Relaxed structures from a DFT study of AlP (F-43m) with Cd on 6.25% of the Al sites (1.5×10²¹ cm⁻³); periodic array of neutral dopants, at the undoped r2SCAN lattice

They can include metastable forms, forms that only their symmetry keeps from distorting, and reference structures, such as a clean host or a free molecule. Many lattices were held, and may come from another functional.

A doped cell (Al15CdP16), relaxed in r2SCAN on the undoped crystal's lattice:
{"group": "I-43m", "cell": {"a": 10.957}, "sites": [["Al", "6b", 0, 0, 0.5], ["Al", "24g", 0.0008, 0.2514, 0.2514], ["Cd", "2a", 0, 0, 0], ["P", "8c", 0.1326, 0.1326, 0.1326], ["P", "24g", 0.1238, 0.1238, 0.6256]]}
